Simulation summary

As$_{2}$Cr$_{3}$O$_{2}$Sr$_{2}$ in I-4m2, #119, (001) plane strained biaxially by -2% by LDA → near-Fermi-level density of states (DOS, window half-width ≈ 0.2 eV) 0.608 states/eV per atom, spin polarisation of the electronic states near the Fermi level 44.20 %, largest local magnetic moment (spin contribution) 3.074 Bohr magnetons; vs experimental value: unstrained As2Cr3O2Sr2 (I4/mmm): ordered moment = 2.68 μB (for Cr, neutron powder diffraction)
Ir$_{2}$TaZr in Pm, #6 by HSE06 → near-Fermi-level density of states (DOS, window half-width ≈ 0.2 eV) 0.452 states/eV per atom, average band velocity magnitude at E$_{F}$ 4.763 10⁵ m/s